Simulation summary

compound, symmetry, case, measured, method, remark, result
ordered Hf0.25Zr0.25Ti0.5N, "C2/m, no. 12", -, -, PBEsol, -, formation energy per atom -1.88 eV per atom
ordered Ta0.5Nb0.5C, "P-6m2, no. 187", "(0001) in-plane biaxial strain of +1.6%, no out-of-plane cell relaxation", -, LDA, -, computed band gap 0.00 eV
F6InY, "P4/mmm, no. 123", "(110) biaxial strain, ε = -1.5%", -, r2SCAN+SOC, -, computed band gap 5.46 eV
CoPb3Sb, P42/mnm, -, -, PBE, -, magnetic moment 0.00 μB per atom
AlB4N5, "R3m, no. 160", "(10-10) biaxial strain, ε = +1%", -, PBEsol, -, lattice parameter c 33.22 Å; density 3.397 g/cc; mean nearest-neighbour distance 1.580 Å; shortest center-to-vertex distance in the N coordination polyhedron 1.537 Å; distance from N to its farthest first-shell neighbor 1.639 Å; lattice strain perpendicular to the (10-10) planes -0.358 %
W, Fm-3m, -, "W (Im-3m): volume = 15.85 Å³/atom (298 K, diffraction)", PET-OMat-S (machine-learned potential), -, average volume per atom 16.5 Å^3/atom
Ga2CO, P-6m2, on the lattice of Al2CO, -, PBE, -, mean nearest-neighbour distance 2.006 Å; average distance from the Ga site to its 5 nearest neighbors 2.022 Å
SC16 gallium arsenide, -, under an applied pressure of 4 GPa, -, PBEsol, doubtful, lowest zone-center optical phonon frequency (negative if imaginary) 64.11 cm^-1
HfZr3O8, Cmmm, on the lattice of HfSn3O8, -, HSE06@PBE, -, computed band gap 5.75 eV
tungsten disulfide, "P6_3/mmc, no. 194", "(0001) biaxial strain, ε = +1.5%", unstrained WS2 (P63/mmc): volume = 17.68 Å³/atom (diffraction), PBE+D3(BJ), -, average volume per atom 17.9 Å^3/atom
Ag2In2Sn, "Cm, no. 8", -, -, LDA, "doubtful: the k-mesh, or the interpolation on it, may be too coarse", density of states within about 0.2 eV of the Fermi energy 0.348 states/eV per atom
Bi3Sb3SeS2Te6, -, sheet, -, PBE+D3(BJ), doubtful, E_vac − E_CBM 4.15 eV